Computed values

KLi5H4At2 (C222) | optB88-vdW | energy of formation: -0.66 eV per atom
Hf3TiCN3 (Pmm2) | PET-OMAD-S (machine-learned potential) | energy of formation: -1.74 eV per atom
Ba2OsO6 (P-3m1) | DFT-HSE06 | energy of formation: -1.79 eV per atom
Au3BiS4 (I-42m) | rev-vdW-DF2 | energy of formation: 0.01 eV per atom
Ir2In2B (Immm) | DFT-HSE06 | energy of formation: -0.34 eV per atom
NaLaTe2 (R-3m) | OFR2 | energy of formation: -1.53 eV per atom
In4NSb2As (Pmm2) | vdW-DF-cx | energy of formation: 0.04 eV per atom
CaLaPdCu (F-43m) | revTPSS | energy of formation: -0.31 eV per atom
Mg3CuZn2 (P4/mmm) | DFT-PBEsol | energy of formation: -0.06 eV per atom
K2PdClBr3 (Amm2) | BLYP | energy of formation: -1.45 eV per atom
CdSiSb2 (I-42d) | DFT-PBEsol | energy of formation: 0.09 eV per atom
ordered Mg0.5Cd0.5Se (R3m) | DFT-HSE06 (remark: doubtful: it includes the strain energy of another functional's geometry) | energy of formation: -1.08 eV per atom
Nb2Fe3Sn2 (R3m) | DFT (LDA) | energy of formation: -0.27 eV per atom
InGaB2N4 (I-42m) | PET-OMat-S (machine-learned potential) | energy of formation: -0.24 eV per atom
KIBr2 (R-3m) | RPA@r2SCAN | energy of formation: -1.14 eV per atom
Na2Bi2O2SSe (P4mm) | r2SCAN+D3(BJ) | energy of formation: -1.10 eV per atom
Al3BAs3Sb (P3m1) | OFR2 | energy of formation: -0.12 eV per atom
NaLiSn2Br6 (R3) | r2SCAN+D3(BJ)-ATM | energy of formation: -1.35 eV per atom
LuBS3 (C2/m) | DFT-PBEsol | energy of formation: -1.14 eV per atom
Pt5AlGa (P4/mmm) | DFT-HSE06 | energy of formation: -0.68 eV per atom
Cs4AuIBrCl (P2/m) | PBEsol+SOC (remark: doubtful: it includes the strain energy of another functional's geometry) | energy of formation: -1.40 eV per atom
Ru2AgGa4 (I4/mmm) | DFT-HSE06 | energy of formation: -0.22 eV per atom
Ac2AlInTe4 (Pm) | DFT-PBEsol | energy of formation: -1.04 eV per atom
Sr2PdSe (R-3m) | vdW-DF2 | energy of formation: -1.60 eV per atom
MgCd4S3Te2 (R3m) | r2SCAN+SOC (remark: doubtful: it includes the strain energy of another functional's geometry) | energy of formation: -0.77 eV per atom
TlGaSSe (P63mc) | rVV10 | energy of formation: -0.35 eV per atom
TiPtSi (P63mc) | PET-OMat-S (machine-learned potential) | energy of formation: -0.91 eV per atom
Hf2Ir (I4/mcm) | DFT-HSE06 | energy of formation: -0.79 eV per atom
InBSb2 (P-4m2) | DFT-PBEsol | energy of formation: 0.37 eV per atom
Ca2NiSbO6 (Fm-3m) | DFT-PBEsol | energy of formation: -1.89 eV per atom
HfPdCu4 (F-43m) | DFT (LDA) | energy of formation: -0.35 eV per atom
K2PtF6 (Fm-3m) | rSCAN (remark: doubtful: it includes the strain energy of another functional's geometry) | energy of formation: -2.35 eV per atom [measured: K2PtF6 (P-3m1): formation enthalpy -2055 kJ/mol (at 298 K, by solution calorimetry)]